compound	symmetry	case	functional	remark	static dielectric constant	experiment
wurtzite CdS	P63mc	+2.4% biaxial strain in the (11-20) plane	PBEsol	doubtful	10.1	unstrained CdS (P63mc): static permittivity 9.53 (single crystal, SAW substrate)
GeSiO4	C2221	+2% uniaxial strain along [001]	PBEsol	-	4.8	-
aluminium chloride (AlCl3)	C2/m	at a pressure of 4 GPa	PBE+D3(BJ)	-	5.9	-
KBr	Fm-3m	on the lattice of KCl	PBE	-	4.5	unstrained KBr (Fm-3m): static permittivity 5 (single crystal, 293 to 298 K, at 1 kHz)
cubic perovskite rubidium zinc fluoride	Pm-3m	-	PBE	-	9.5	-
AlBN2	P3m1	-	LDA	-	10.0	-
Cs3RbPt2Cl12	P-4m2	strained +6.75% in shear between [001] and [100]	PBE	-	6.7	-
α-Sr3P2O8	R-3m	ε_biax = +0.8% in the (0001) plane	LDA	-	20.3	-
3C-SiC	F-43m	-2% biaxial strain in the (111) plane	PBEsol	-	10.2	unstrained SiC (cubic, F-43m): static permittivity 9.72 (298 K, infrared)
zinc-blende aluminum antimonide	-	-	LDA	-	13.1	static permittivity 11 (zincblende)
Cs2SeBr6	Fm-3m	+1% biaxial strain in the (001) plane	PBEsol	-	8.2	-
In2Si2O7	Fd-3m	at 6 GPa	PBEsol	-	16.5	-
titanium orthosilicate (TiSiO4)	Cmmm	-	PBEsol	doubtful	103.2	Ti0.5Si0.5O2 (alloy): static permittivity 23 (sol-gel film calcined at 600 C, 0.5 kHz to 13 MHz, approximate)
tetragonal barium peroxide	I4/mmm	[100] axis strained uniaxially by -1%	PBEsol	-	15.5	unstrained BaO2 (C11, I4/mmm): static permittivity 10.7 (at 2 MHz)
BaSrHfTiO6	Pmm2	ε_biax = -3% in the (001) plane	LDA	-	29.5	-
cubic diamond (carbon)	-	ε_biax = +1.5% in the (111) plane	PBE	-	5.9	unstrained C (diamond, Fd-3m): static permittivity 5.5
scheelite-type yttrium orthovanadate	-	-	PBEsol	-	16.4	YVO4 (I41/amd): static permittivity 9.9 (polycrystal, microwave dielectric measurement)
β-silicon nitride	-	ε_biax = -0.8% in the (0001) plane	PBEsol	-	8.2	unstrained Si3N4 (P63/m): static permittivity 7.9 (ceramic, hot-pressed, at 10 GHz)
aluminum oxide (Al2O3)	R3m	-	PBEsol	-	12.6	Al2O3 (phase not stated): static permittivity 10 (ceramic, 298 K)
KLiSe	P4/nmm	[100] axis strained uniaxially by -0.8%	r2SCAN+D3(BJ)	-	7.3	-
PdBr2	C2/c	+3.6% shear strain between [001] and [010]	PBE+D3(BJ)	doubtful	7.4	-
layered hexagonal AlN	P63/mmc	-	PBE	-	34.2	AlN (wurtzite, P63mc): static permittivity 8.5 (approximate)
PZT 50/50 (Pb2ZrTiO6)	P4mm	-	PBEsol	-	129.9	PbZr0.5Ti0.5O3 (tetragonal perovskite, mainly c-axis oriented, slight rhombohedral content, P4mm): static permittivity 250 (film, along c, 300 K, LCR meter)
cubic boron arsenide	F-43m	-	PBE	-	9.9	-
ordered Ba0.5Sr0.5F2	P4/nmm	ε_biax = +1% in the (001) plane	PBEsol	-	8.2	-
ScAlP2	P3m1	-	PBE	-	12.6	-
Al3P2As	Imm2	-	PBEsol	-	10.9	-
Al2PAs	R3m	-3.6% biaxial strain in the (11-20) plane	PBEsol	-	10.9	-
low cristobalite (silica)	-	-	PBEsol	-	4.0	static permittivity 3.81 (cristobalite, ceramic, microwave frequency)
K2BiNbO6	Fm-3m	fixed K2TaNbO6 cell	PBEsol	doubtful	24.6	-
alpha-lithium nitride	-	ε_biax = +1% in the (0001) plane	PBEsol	doubtful	11.4	unstrained Li3N (P6/mmm): static permittivity 6 (along c, infrared reflectivity)
CdMg3S3Se	P3m1	-	PBEsol	-	7.5	-